DFT results

PBE+D3(BJ) run on beta-BiI (space group C2/m, no. 12), +1.5% uniaxial strain along [100] finished: volume = 39.6 A^3/atom [expt.: unstrained BiI (C2/m): volume = 39.78 Å³/atom (diffraction)]
MACE-MPA-0+D3(BJ) (machine-learned potential) run on MoTeSe (space group R3m, no. 160), +1% biaxial strain in the (0001) plane finished: volume = 22.4 A^3/atom